Computed values

1. Pb₄CdTe₅ (space group C2/m, monoclinic), under an applied pressure of 6 GPa: DFT-r2SCAN average volume per atom 30.1 Å^3/atom
2. Mg2ZnSb2 (space group P3m1): PET-MAD-S 1.6 (machine-learned potential) C44 14.19 GPa, ν_VRH 0.312, longitudinal sound speed in the polycrystalline material 3.919 km s⁻¹, transverse elastic wave velocity in the polycrystal 2.049 km s⁻¹, Debye temperature (elastic) 234.4 K
3. AgCdPS₄ (space group I-4, tetragonal): DFT-PBEsol effective mass of electrons 0.27 m₀
4. niobium(IV) sulfide (NbS₂) (space group R-3m, rhombohedral), (0001) plane strained biaxially by +2.4%, remaining dimensions unchanged: rVV10 D(E) averaged from about 0.2 eV below to about 0.2 eV above EF 0.740 states/eV per atom, Fermi-surface average of vF 3.759 10⁵ m/s, total energy per atom referenced to zero strain 12.37 meV/atom, average in-plane stress (tensile positive) 3.807 GPa
5. ordered Zr₀.₅Ti₀.₅NiSi (space group P-4m2, tetragonal), fixed ZrTiPt₂Si₂ cell: DFT-HSE06 avg. NN distance rNN 2.570 Å, mean distance between the nickel site and the 8 closest atoms 2.585 Å
6. Fe₂PtNi₅ (space group Cmmm, orthorhombic), (001) plane strained biaxially by +1.5%: DFT-PBEsol net spin moment 1.18 μB per atom
7. Cd₃Pb₂Se₄Te (space group R3m, rhombohedral): r²SCAN+rVV10 average volume per atom 33.4 Å^3/atom
8. MnAl6Si2 (space group P-62m): MACE-MPA-0 (machine-learned potential) lowest zone-center optical phonon frequency (negative if imaginary) 147.0 1/cm
9. Ba3HfMn2O9 (space group P-3m1), +1.5% shear strain between [0001] and [11-20]: PET-OMat-S (machine-learned potential) total energy per atom referenced to zero strain 0.856 meV/atom, shear stress component 1.371 GPa
10. Ca₂HgC₃N₆ (space group C2/m, monoclinic): DFT-HSE06 calculated lowest direct band-gap energy E_dir 3.017 eV
11. digallium pentatelluride (Ga₂Te₅) (space group I4/m, tetragonal), under uniaxial strain of +3% in the [100] direction, other dimensions fixed: DFT-HSE06 calculated band-gap energy 1.64 eV [observed: Ga2Te5 (I4/m): smallest direct gap = 1.36 eV (film, optical absorption corrected for scattering)]
12. ordered Mg₀.₅Hg₀.₅S₀.₂₅Se₀.₇₅ (space group P3m1, trigonal): DFT-PBEsol lowest zone-center optical phonon frequency (negative if imaginary) 20.07 1/cm
13. CaRuC (space group P4/nmm, tetragonal): AM05 average volume per atom 18.5 Å^3/atom
14. ordered BiAlTe₁.₅S₁.₅ (space group Pm, monoclinic): r²SCAN+D3(BJ) average volume per atom 26.7 Å^3/atom
15. Fr2AsOF5 (space group I4mm), -2.4% uniaxial strain along [110], other dimensions held: MVS (remark: doubtful) orientationally averaged effective hole mass (harmonic average) 3.124 m₀
16. CaTiH₅ (space group Imma, orthorhombic): PBEsol+DMFT largest screened d-shell local moment in the paramagnetic phase 0.502 μ_B, largest instantaneous d-shell magnetic moment 1.510 μ_B, quasiparticle mass enhancement factor m*/mb 1.778